compound; symmetry; system; method; result; expt.
Ca4CI4; I4/mmm, no. 139; -; DFT-LDA; formation energy -1.4 eV per atom; -
germanium disulphide; P42/mnm, no. 136; -; GGA-PBEsol; formation energy -0.1 eV per atom; GeS2 (phase not stated): formation enthalpy -125.4 kJ/mol (298 K)
Tl2MgZnH6; Fm-3m, no. 225; -; HSE06@PBE; computed smallest direct gap 1.772 eV; -
trigonal GST147; -; +3% (0001) biaxial strain; rev-vdW-DF2; "lattice constant a 4.432 Å; lattice constant c 22.91 Å; density 6.192 g/cm³; mean distance to the nearest neighbour 3.065 Å; shortest distance from Sb to its first shell of neighbours 3.054 Å; longest distance from Sb to its first shell of neighbours 3.219 Å"; "unstrained GeSb4Te7 (hexagonal layered 12-layer stack, P-3m1): a = 4.24, c = 23.8 Å (powder X-ray diffraction); unstrained GeSb4Te7 (trigonal, P-3m1): density 6.503 g/cm³ (calculated from lattice parameters)"
19H-SiC; P3m1; -; Vashishta (force field); volume 10 Å³ per atom; volume 10.34 Å³/atom (diffraction)
Fe7Pt8Mn; Cmmm, no. 65; -; AM05; magnetic moment 1.6 μB per atom; -
Eu2Cu3Ga5; P-4m2, no. 115; -; PBE+U; computed gap between filled and empty bands at the mesh's k-points, which can be wider than the band gap (0 if under 0.1 eV) 0.00 eV; -
HfZrTi2S8; Cmm2, no. 35; +1% (001) biaxial strain; GGA-PBE; volume 22 Å³ per atom; -